RPBE predicts that CdMgO₂ [P4/mmm] has a theoretical Eg of 0.4 eV.
HSE06@PBE predicts that a sheet of CdI2 (-1.5% biaxial strain in its plane) has a theoretical Eg of 3.3 eV.
DFT-PBE predicts that H₂ScTa [Pmmm] ((001) biaxial strain, ε = -0.75%) has a theoretical Eg of 0.0 eV.
HSE03 gives monoclinic O₂Zr [P2₁/c] a theoretical Eg of 5.0 eV. Experiment gives O2Zr (P21/c) a band gap of 5.83 eV (monoclinic, direct).
WC predicts that stannite CdCu₂SiTe₄ (+2.4% axial strain in the [110] direction) has a theoretical Eg of 0.2 eV.
LDA (VWN) gives Cu₂InNi [F4̄3m] (P = 10 GPa) a theoretical Eg of 0.0 eV.
DFT-r2SCAN gives γ-Li₃O₄V (+1.5% axial strain in the [001] direction) a theoretical Eg of 4.3 eV. As measured, unstrained Li3O4V (Pmn21) has an optical gap of 3.87 eV (single crystal, UV-visible transmission edge).
TPSS predicts that Ge₉Si₃Sn₄ [Cm] ((100) biaxial strain, ε = -3%) has a theoretical Eg of 0.0 eV.
DFT-PBEsol predicts that a sheet of BiSb3Se6 has a theoretical Eg of 0.5 eV.
DFT-PBE predicts that WMo [Cmmm] (-2% biaxial strain in the (001) plane) has a theoretical Eg of 0.0 eV.
HSE06@PBE gives W3MoO12 [Pmm2] (-4.5% biaxial strain in the (001) plane, other dimensions held) a theoretical Eg of 2.0 eV.
GW (G0W0 from PBE) predicts that MgO [Pm-3n] has a theoretical Eg of 5.1 eV. Measurements on MgO (rock salt, Fm-3m) find a band gap of 7.7 eV.
DFT-PBE predicts that orthorhombic tridymite (O₂Si) [C222₁] (+0.8% axial strain in the [100] direction) has a theoretical Eg of 5.5 eV. Experimentally, unstrained O2Si (amorphous, fused silica) has a band gap of 9.0 eV (298 K).
GW (G0W0 from LDA) gives Al₃AsP₂ [P3m1] (-2.4% axial strain in the [0001] direction) a theoretical Eg of 1.9 eV.
RPBE predicts that Cr4GaSiC2 [P-6m2] has a theoretical Eg of 0.0 eV.
DFT (LDA) predicts that Al₆AsSb₅ [Pm] (-1.5% axial strain in the [100] direction) has a theoretical Eg of 0.6 eV.
HSE06@PBE predicts that CsAu3Se2 [P-3m1] has a theoretical Eg of 2.1 eV.
LAK gives NbO₈Ti₂Zr [C222] a theoretical Eg of 0.0 eV.
LAK gives AlGaN₄Sc₂ [P3m1] (-3% (0001) biaxial strain, out-of-plane dimension fixed) a theoretical Eg of 3.6 eV.
DFT-PBEsol predicts that MgSe₃Te₂Zn₄ [R3m] has a theoretical Eg of 0.5 eV.
DFT (LDA) predicts that Ge₂SbScTe₅ [P3m1] ((0001) biaxial strain, ε = -1%) has a theoretical Eg of 0.4 eV.
HSE06@PBE predicts that AlGaInN₃ [P3m1] (P = 3 GPa) has a theoretical Eg of 1.9 eV.
PBE0 predicts that BiLi₂O₆V [R3] has a theoretical Eg of 3.0 eV.
revPBE gives Al₆Fe [Cmcm] a theoretical Eg of 0.0 eV.
AM05 gives TiOsSb [P31m] a theoretical Eg of 0.0 eV.
DFT-PBEsol predicts that Ga₂N₅Sc₂Y [R3m] has a theoretical Eg of 0.8 eV.
AM05 gives an isolated sheet of Se₂W a theoretical Eg of 1.7 eV.
DFT (LDA) predicts that GaInO₆Zn₃ [R3m] has a theoretical Eg of 1.0 eV. Measurements on GaInO6Zn3 (amorphous) find an optical gap of 2.95 eV (298 K, nominal target composition, film Zn content differs, Tauc plot).
DFT-HSE06 gives GaInO₆Sc₂ [Cm] a theoretical Eg of 4.5 eV.
SCAN gives CuPt-ordered InGaAs2 [R3m] a theoretical Eg of 0.0 eV. Experimentally, Ga0.5In0.5As (alloy) has a band gap of 0.8 eV (polycrystal, 100 K, direct, n = 5e16 to 2.5e18 cm-3, photoconductivity).
PBE0 gives GeHf₂O₈Sn [Cmm2] (P = 2 GPa) a theoretical Eg of 4.8 eV.
DFT-PBE gives Au3Ga3Sn2 [Pmm2] a theoretical Eg of 0.0 eV.